DFT results

Within SCAN+rVV10, ZrTa6W [Pm-3] is found to have a density of electronic states g(E) within roughly 0.4 eV on either side of the Fermi level of 1.040 states/eV per atom.

Zr8Zn2CdInC4 [Imm2] was studied in N12, where its density of electronic states g(E) within roughly 0.4 eV on either side of the Fermi level equals 0.679 states/eV per atom.

The V$_{Zn}^{0}$ defect in tetragonal intermetallic NiCu$_{6}$Zn [#123] (supercell of 32 atoms) was studied in vdW-DF3-opt1, where its density of electronic states g(E) within roughly 0.4 eV on either side of the Fermi level equals 0.390 states/eV per atom.

triclinic intermetallic NiIrCu$_{12}$ [#2] was studied in vdW-DF, where its density of electronic states g(E) within roughly 0.4 eV on either side of the Fermi level equals 0.513 states/eV per atom.

Within HSE06, monoclinic intermetallic PtAuAl$_{2}$ [#14] is found to have a density of electronic states g(E) within roughly 0.4 eV on either side of the Fermi level of 0.178 states/eV per atom.

A vanadium dopant on a Ru site in CsCl-type AlRu (1-in-16 replacement) was studied in r²SCAN, where its density of electronic states g(E) within roughly 0.4 eV on either side of the Fermi level equals 0.612 states/eV per atom.

Within optB86b-vdW, the S$_{Te}$ defect in monoclinic Sb$_{3}$Te$_{2}$Se$_{2}$ [#12] (doped with 8.33% sulfur) (remark: doubtful: the cells may differ in a second way, such as a distortion that only some of them made, so their differences needn't come from the stated change) is found to have a density of electronic states g(E) within roughly 0.4 eV on either side of the Fermi level of 0.319 states/eV per atom.

Pb substituting for Ga (next to 6 Ga, 1 Pd and 7 Ru) in Ru5PdGa6 [C2/m] (1 in 12) was studied in optPBE-vdW, where its density of electronic states g(E) within roughly 0.4 eV on either side of the Fermi level equals 0.549 states/eV per atom.

Within HISS, the Hf$_{Ti}$ defect in trigonal titanium tantalum aluminum carbide (TiTa$_{5}$Al$_{2}$C$_{4}$) [#156] (1-in-4 replacement) (remark: doubtful: the cell isn't fully relaxed) is found to have a density of electronic states g(E) within roughly 0.4 eV on either side of the Fermi level of 0.206 states/eV per atom.

In the lab, Ni0.5Pt0.5 (alloy, Fm-3m) shows an ordered moment of 0.28 μB (for Ni, magnetic diffuse neutron scattering). monoclinic intermetallic NiPt [#10] was studied in r²SCAN, where its density of electronic states g(E) within roughly 0.4 eV on either side of the Fermi level equals 0.891 states/eV per atom, its spin polarization around the Fermi energy equals -50.50 % and its max. atomic spin moment m$_{s}$ equals 0.973 μ_B.

Within HSEsol, the V$_{Pt}^{0}$ defect (site 1 of 3) in tetragonal intermetallic Sr$_{2}$Pt$_{4}$PdGa$_{3}$ [#115] (supercell of 30 atoms) is found to have a density of electronic states g(E) within roughly 0.4 eV on either side of the Fermi level of 0.369 states/eV per atom.

La3Pd5Si [C2/m] was studied in r²SCAN, where its density of electronic states g(E) within roughly 0.4 eV on either side of the Fermi level equals 0.486 states/eV per atom.

Within HSE06, C substituting for O in Y3ScO [R-3m] (1 in 7) is found to have a density of electronic states g(E) within roughly 0.4 eV on either side of the Fermi level of 1.011 states/eV per atom.

Within PBEsol, orthorhombic intermetallic Mg$_{10}$LaPd$_{2}$ [#69] is found to have a density of electronic states g(E) within roughly 0.4 eV on either side of the Fermi level of 0.529 states/eV per atom.

Within PBEsol, Mn4RhAu3Sb4 [P-43m] is found to have a density of electronic states g(E) within roughly 0.4 eV on either side of the Fermi level of 0.281 states/eV per atom, a max. atomic spin moment m$_{s}$ of 4.036 μ_B, a magnetocrystalline anisotropy energy (positive for an easy axis) of 0.000 meV/atom, a MCA energy density (+ easy axis, − easy plane) of 0.000 MJ/m³, an orbital moment m$_{orb}$ of the most strongly magnetic element of 0.028 μ_B and an energy of mixing ΔE$_{mix}$ (reference states: MnRhSb and MnAuSb, both in space group F$\bar{4}$3m) of -43.82 meV/atom.

Within HSE06, a neutral Fe vacancy in ZrFe4P2 [P42/mnm] (28-atom cell) is found to have a density of electronic states g(E) within roughly 0.4 eV on either side of the Fermi level of 0.344 states/eV per atom, a spin polarization around the Fermi energy of -28.61 %, a total spin magnetic moment of the cell of 39.93 μ_B and a max. atomic spin moment m$_{s}$ of 2.963 μ_B.